Crystal; Space group; System; Functional; Remark; Result; measured
Mg4HfSnO8; C2/m; -; r²SCAN; -; "density 5.327 g/cm³; mean distance to the nearest neighbour 2.021 Å; lattice constant a 10.64 Å; lattice constant b 6.058 Å; lattice constant c 6.234 Å; β of the conventional cell 125.9 °"; -
Pt; Fm3̄m, No. 225; -; LDA; -; bulk modulus 311 GPa; bulk modulus = 282.7 GPa (fcc, 300 K)
Mo₂SSe₃; -; 2D slab; LDA; doubtful; ionization potential 5.91 eV; -
Co2NiSi6; Cmmm; -; GFN1-xTB (tight binding); -; energy relative to the I4/mmm order -2.115 meV/atom; -
In₃Na₅O₄ (indium sodium oxide); Pmm2, No. 25; -; PBE; -; "density 3.857 g/cm³; mean distance to the nearest neighbour 2.270 Å; lattice constant a 3.524 Å; lattice constant b 7.839 Å; lattice constant c 8.157 Å; mean distance from the Na site to its 2 nearest neighbours 2.338 Å"; -
alpha-Ti; -; (0001) biaxial strain, ε = +1.6%; PET-MAD-S 1.6 (machine-learned potential); -; volume 17.8 Å³ per atom; unstrained Ti (P63/mmc): volume = 17.66 Å³/atom (diffraction)
ZrMn₂ Laves phase; -; -0.75% uniaxial deformation along [112̄0]; PBEsol; -; net magnetic moment 0.31 μB per atom; -
Ge₅Si₃; P3m1, No. 156; +2.4% uniaxial deformation along [11̄00]; PBEsol; -; lowest optical phonon at the zone centre (negative if imaginary) 50.15 cm⁻¹; -